When BaF$_{2}$ in Fm$\bar{3}$m (in the SrF$_{2}$ lattice) is calculated with r2SCAN+rVV10 (remark: without LO-TO splitting), the highest zone-center phonon is 362 cm-1. In experiments on unstrained BaF2 (fluorite, Fm-3m), the highest zone-centre phonon is 240.9 cm⁻¹ (single crystal, 300 K, Raman spectroscopy).